Computed values

| formula | space group | case | theory | remark | result | experiment |
|---|---|---|---|---|---|---|
| rhombohedral ZnSe₂C₂O₆F₆ | R3̄, #148 | - | LDA | - | hole mass (harmonic mean over directions) 2.603 m_e | - |
| VSe | P63/mmc | -1.6% biaxial strain in the (0001) plane | r2SCAN | not the ground state | strain normal to the (0001) plane 1.314 % | - |
| tetragonal GaP | P4₂/mnm, #136 | - | LDA | - | volume 21.2 Å³ per atom | GaP (F-43m): volume 20.24 Å³/atom (diffraction) |
| IrCoNi2Si2 | P4mm | - | r2SCAN | - | density 9.945 g/cm³; mean distance to the nearest neighbour 2.294 Å; lattice constant a 3.451 Å; lattice constant c 5.954 Å; mean distance from the Co site to its 13 nearest neighbours 2.695 Å | - |
| cubic W | Pm3̄n, #223 | -2.4% biaxial strain in the (110) plane | EAM (force field) | without LO-TO splitting | highest zone-center phonon 267 cm⁻¹ | - |
| tetragonal CsBe₄P₃ | P4/mmm, #123 | - | PET-OMat-S (machine-learned potential) | - | bulk modulus 51 GPa | - |
| cubic Zr₃Ge | Pm3̄m, #221 | - | HSE06 | - | density of states within about 0.2 eV of the Fermi level 0.638 states/eV per atom; mean Fermi velocity 4.376 10⁵ m/s | - |
| hexagonal MoCo₅ | P6̄2m, #189 | - | PET-OMat-S (machine-learned potential) | - | elastic constant C44 90.43 GPa; Poisson's ratio (Hill average) 0.265; longitudinal speed of sound in a polycrystal 5.786 km/s; transverse speed of sound in a polycrystal 3.270 km/s; elastic Debye temperature 483.1 K | - |
| cubic CsRbV₂N₄ | F4̄3m, #216 | +2% uniaxial strain along [110] | PBEsol | - | volume 17.7 Å³ per atom | - |
| tetragonal CdZn₄SSe₄ | I4̄m2, #119 | - | PET-OMat-S (machine-learned potential) | - | elastic constant C44 33.25 GPa; Poisson's ratio (Hill average) 0.304; longitudinal speed of sound in a polycrystal 4.203 km/s; transverse speed of sound in a polycrystal 2.229 km/s; elastic Debye temperature 256.9 K | - |
| orthorhombic LaGaOSe₂ | Pbcm, #57 | - | HSE06 | - | bulk modulus 74 GPa | - |
| TiMoPtAl3 | Amm2 | - | PBEsol | - | lowest optical phonon at the zone centre (negative if imaginary) 122.3 cm⁻¹ | - |
| tetragonal PbZn₄SeTe₄ | I4/mmm, #139 | - | rev-vdW-DF2 | - | calculated band gap 0.00 eV | - |
| cubic Zr₃Pt | Pm3̄n, #223 | on the lattice of Ti3Pt | HSE06 | - | calculated band gap 0.00 eV | - |
| trigonal HfSi₂S₆ | P3̄1m, #162 | - | rev-vdW-DF2 | - | bulk modulus 41 GPa | - |
| rhombohedral In₂PbBr₆ | R3, #146 | - | HSE06 | - | electron effective mass 0.96 electron masses | - |